DFT results

Formula	Space group	Case	lab value	Theory	Remark	Result
rock-salt HfN	Fm-3m	-1.2% biaxial strain in the (001) plane	-	DFT (PBEsol)	-	lowest zone-center optical phonon frequency (negative if imaginary) 498.3 cm-1
hexagonal BiMg	P-6m2, no. 187	+2% equibiaxial strain in (0001)	-	RPBE	-	computed E_gap 0.0 eV
Li2TaNbP2I2	P-6m2	-	-	PW91	doubtful: it includes the strain energy of another functional's geometry	E_form -0.4 eV per atom
monoclinic CoNi6PtSi4	Pm, no. 6	-0.8% strain applied along the [010] axis	-	DFT (PBE)	-	maximum first-shell bond length around cobalt 2.832 Å; mean transverse strain ε_trans 0.371 %
tetragonal CdGe2MgO4	P4mm, no. 99	keeping the MgCdSn2O4 lattice	-	DFT (LDA)	-	computed direct gap E_g,dir 1.349 eV
ZrSiC2	P63mc	-	-	DFT (PBE)	-	average electron effective mass 0.50 m_0
Ti3GeO8	Cm	+1.5% biaxial strain in the (100) plane	-	GFN1-xTB (tight binding)	doubtful: it relaxed to a cell whose proportions differ from the given one's by over 8%	hole effective mass (harmonic mean over directions) 1.067 m_0; energy relative to the unstrained structure 3.129 meV atom⁻¹; mean in-plane stress σ_∥ (positive = tensile) 3.306 GPa
cubic Al3Ti	-	-	-	MACE-MPA-0 (machine-learned potential)	-	average volume per atom 16 Å³ per atom
monoclinic AlGaS3	Cc, no. 9	+1.5% equibiaxial strain in (001)	-	DFT (r2SCAN)	-	hole effective mass (harmonic mean over directions) 1.483 m_0; energy relative to the unstrained structure 1.753 meV atom⁻¹; mean in-plane stress σ_∥ (positive = tensile) 0.944 GPa
LiMn3Fe2O8	R3m	at 3 GPa	-	DFT (PBEsol)	-	average volume per atom 9 Å³ per atom
tetragonal Ba2O6SnTi	P4mm, no. 99	-	-	DFT (PBEsol)	-	average volume per atom 13 Å³ per atom
B1 PbSe	-	+2% equibiaxial strain in (111), other strain components zero	-	GFN1-xTB (tight binding)	-	energy relative to the unstrained structure 12.89 meV atom⁻¹; mean in-plane stress σ_∥ (positive = tensile) 3.806 GPa
hcp Al	P63/mmc	-	Al (Fm-3m): bulk modulus = 70 GPa	DFT (PBEsol)	-	bulk modulus B 79 GPa
cubic Fe3Ge	Pm-3m, no. 221	-	Fe3Ge (P63/mmc): volume = 12.21 Å³/atom (diffraction)	revTPSS	-	average volume per atom 12 Å³ per atom
tetragonal Cu2Se4SnZn	I-42m, no. 121	-	Cu2Se4SnZn (I-4): formation enthalpy = -0.5079 eV/atom (calorimetry of direct synthesis from the elements)	DFT (r2SCAN)	-	E_form -0.5 eV per atom
rhombohedral Co2MnO6Ti	R3, no. 146	-	-	DFT (PBE)	doubtful: it includes the strain energy of another functional's geometry	E_form -1.7 eV per atom
cubic C4HfTi3	P-43m, no. 215	-	-	PET-OMAD-S (machine-learned potential)	-	lowest zone-center optical phonon frequency (negative if imaginary) 149.2 cm-1
monoclinic SSeSn4Te2	P2/m, no. 10	keeping the Pb4SSeTe2 lattice	-	DFT (PBE)	-	bulk modulus B 32 GPa
monoclinic Mo4S3Se4Te	Cm, no. 8	under uniaxial strain of +3% in the [100] direction, other dimensions fixed	-	GFN1-xTB (tight binding)	-	average electron effective mass 0.94 m_0
rhombohedral MoW	R-3m, no. 166	pressure: 3 GPa	-	DFT (PBEsol)	-	cell length a 2.957 Å; c 12.46 Å; volumetric mass density 14.78 g/cc; mean NN distance 2.688 Å; minimum first-shell distance around W 2.688 Å; maximum first-shell bond length around tungsten 2.957 Å
monoclinic AlGaInP3	Cm, no. 8	-	-	PBE0@PBE	-	computed E_gap 2.9 eV
Co9Cu	Amm2	-	-	DFT (PBEsol)	doubtful: it includes the strain energy of another functional's geometry	E_form 0.1 eV per atom
MoVS3Se	P3m1	-	-	r²SCAN+rVV10	-	computed E_gap 0.0 eV
monoclinic Br4CuIn	C2/m, no. 12	-	-	HSEsol	-	computed E_gap 1.7 eV
spinel Ga2MgO4	Fd-3m, no. 227	-	a = 8.295 Å (spinel), density = 5.298 g/cm³ (spinel, X-ray density)	DFT (PBE)	-	cell length a 8.457 Å; volumetric mass density 5.002 g/cc; mean NN distance 2.001 Å; closest interatomic contact involving gallium 2.026 Å
4H-CSi	P63mc, no. 186	+2% equibiaxial strain in (11-20)	unstrained CSi (4H, P63mc): electron mass = 0.36 m_e (conductivity)	DFT (r2SCAN)	-	average electron effective mass 0.35 m_0
B2 PdAl	Pm-3m	-	-	DFT (PBE)	-	average volume per atom 15 Å³ per atom
trigonal MnN2Sn	P3m1, no. 156	-	-	DFT (LDA)	-	average DOS within approximately ±0.2 eV of the Fermi level 0.491 states/eV per atom; near-E_F spin polarization -29.46 %; highest spin moment of any atom 2.115 μB
TiVSi2	Cmmm	-	-	LDA (VWN)	-	density of states at the Fermi energy 0.650 states/eV per atom; avg. Fermi velocity v_F 3.283 10⁵ m/s
orthorhombic HfO8TiZr2	C222, no. 21	+3.6% equibiaxial strain in (001)	-	DFT (PBEsol)	-	cell length a 5.757 Å; unit cell dimension b 10.76 Å; c 5.315 Å; volumetric mass density 5.414 g/cc; mean NN distance 2.015 Å; minimum first-shell distance around O 1.964 Å
hexagonal Si3Sn3V10	P-62m, no. 189	-2.4% equibiaxial strain in (10-10)	-	DFT (r2SCAN)	-	c 4.906 Å; volumetric mass density 6.779 g/cc; mean NN distance 2.443 Å; minimum first-shell distance around Sn 2.590 Å; maximum first-shell bond length around tin 2.907 Å; lattice strain perpendicular to the (10-10) planes 2.078 %
tetragonal Ge2Ru2Th	I4/mmm, no. 139	-	-	DFT (PBEsol)	-	average DOS within approximately ±0.2 eV of the Fermi level 0.492 states/eV per atom; arithmetic mean of the Voigt and Reuss shear moduli 75.35 GPa; Young's modulus (Voigt–Reuss–Hill average) 196.7 GPa; elastic stiffness coefficient c11 250.1 GPa; elastic stiffness coefficient c12 150.7 GPa; elastic stiffness coefficient c13 114.3 GPa